Q: What does DFT-PBEsol give for a sheet of Ba3ICl5?
A: The mean 2D Young's modulus is 16.47 N/m.

Task: estimate the DFT (LDA) result for trigonal Sn4Ge7Si [P3m1, #156] (-0.8% equibiaxial strain in (0001)).
Answer: volume per atom 25.2 Å³ per atom

Task: estimate the DFT-PBEsol result for MgAg6Cl8 [Fm-3m].
Answer: effective mass of electrons 0.28 m0

Task: estimate the DFT-PBEsol result for orthorhombic Ba2SrTi3O9 [Cmmm, #65] (under 5 GPa).
Answer: effective mass of electrons 0.55 m0

Q: What does DFT (LDA) give for HfTi2VO8 [Cmmm] (remark: doubtful: the average over energy may be far from the value at the Fermi level itself, and can even change the other way)?
A: The DOS near E_F (about ±0.4 eV) is 0.292 states/eV per atom and the degree of spin polarisation around E_F is 74.73 %.

Task: estimate the DFT-PBE result for wurtzite aluminum nitride (-3% equibiaxial strain in (11-20)).
Answer: E_strain 23.29 meV atom⁻¹ and average in-plane stress (tensile positive) -11.47 GPa

Q: What does GLLB-SC give for α-quartz SiO2 [P3221] (+1% biaxial strain in the (0001) plane)?
A: The calculated electronic band gap is 9.76 eV.
When unstrained SiO2 (α-quartz, P3121) is measured, the band gap is 8.9 eV.

Q: What does r²SCAN+D3(BJ) give for monoclinic ordered In2S1.5Se1.5 [P2/m, #10] (+3% equibiaxial strain in (001))?
A: The first-shell In bond distance (max.) is 2.958 Å and the strain perpendicular to the (001) plane is -2.380 %.

Q: What does DFT-r2SCAN give for trigonal In3PAs2 [P3m1, #156] (in the In3PSb2 lattice)?
A: The nearest-neighbor distance averaged over all atoms is 2.728 Å and the mean distance between the arsenic site and the 4 closest atoms is 2.764 Å.

Q: What does MACE-MPA-0 (machine-learned potential) give for rutile TiO2 [P42/mnm] (+2.25% biaxial strain in the (001) plane)?
A: The volume per atom is 11.0 Å³ per atom.
Measurements on unstrained TiO2 (P42/mnm) find a volume of 10.39 Å³/atom (300 K, diffraction).

Q: What does DFT (LDA) give for trigonal TaWCrP3 [P3m1, #156]?
A: The DOS near E_F (about ±0.2 eV) is 0.568 states/eV per atom.

Q: What does r²SCANh give for trigonal YScBN3 [P3m1, #156] (remark: doubtful: the step to a band edge, which was taken from another method's bands, may not hold here)?
A: The calculated electronic band gap is 1.04 eV.

Q: What does PET-MAD-S 1.6 (machine-learned potential) give for orthorhombic ZrHf2NbN4 [Cmmm, #65]?
A: The volume per atom is 11.6 Å³ per atom.

Task: estimate the PET-OMAD-S (machine-learned potential) result for monoclinic Bi2Sb2P3I3 [Cm, #8].
Answer: enthalpy of formation 0.10 eV atom⁻¹

Task: estimate the DFT-PBE result for monoclinic TiSi5N8 [Pm, #6] (remark: doubtful: it includes the strain energy of another functional's geometry).
Answer: enthalpy of formation -1.19 eV atom⁻¹

Q: What does PET-OMAD-S (machine-learned potential) give for rhombohedral antimony [R-3m, #166] (-1% equibiaxial strain in (0001)) (remark: without LO-TO splitting)?
A: The highest-frequency Γ mode without LO–TO splitting is 137 1/cm.
In the lab, unstrained Sb (R-3m) shows a highest zone-centre phonon of 155.8 cm⁻¹ (single crystal, 7 K, femtosecond pump-probe reflectivity).

Q: What does DFT-PBEsol give for hexagonal LaNi2Zn [P63/mmc, #194] (+2.4% equibiaxial strain in (0001))?
A: The volume per atom is 16.1 Å³ per atom.

Task: estimate the DFT-PBEsol result for hexagonal ordered KCd0.5Zn0.5As [P-6m2, #187].
Answer: elastic constant C44 13.47 GPa

Q: What does DFT-HSE06 give for a sheet of TiSn2S3Se3?
A: The calculated electronic band gap is 0.87 eV.

Task: estimate the DFT-PBE result for triclinic CHfSiO6 [P1, #1] (+1% equibiaxial strain in (100)).
Answer: hole effective mass m_h* harmonically averaged over directions 2.646 m0

Q: What does MACE-MPA-0 (machine-learned potential) give for tetragonal Pb2BiTaO6 [P4/mmm, #123]?
A: The volume per atom is 15.6 Å³ per atom.

Task: estimate the DFT-PBE result for tetragonal PbFe2SnO6 [P4/mmm, #123].
Answer: volume per atom 11.5 Å³ per atom

Task: estimate the PBE+D3(BJ) result for trigonal Al3P2As [P3m1, #156] (uniaxially strained by +1% along [0001], zero transverse strain).
Answer: calculated electronic band gap 1.34 eV

Q: What does DFT-PBE give for orthorhombic ordered Mg0.25Zn0.75O [Pmm2, #25]?
A: The volume per atom is 12.3 Å³ per atom.